First-principles data

With LDA, we obtain for a sheet of MoSe2 (-1.2% uniaxial strain in its plane, at right angles to a shortest lattice vector) an electron affinity χ of 3.76 eV.
With PET-OMat-S (machine-learned potential), we obtain for Hf2Zr2C3N in R-3m (-0.8% biaxial strain in the (10-10) plane) an E(ε) − E(0) of 2.534 meV/atom and a mean in-plane normal stress in the tension-positive convention of -4.082 GPa.
With PBEsol, we obtain for FeCoPt2 in Cmmm (+4.5% shear strain between [001] and [010]) a net magnetization of 1.39 μB/atom.
With HSE06@PBE, we obtain for MgZn2O3 in P3m1 (-0.75% biaxial strain in the (0001) plane) a calculated smallest direct gap of 2.961 eV. In experiments on MgZn2O3 (alloy, P63mc), the band gap is 3.99 eV (film, optical transmission).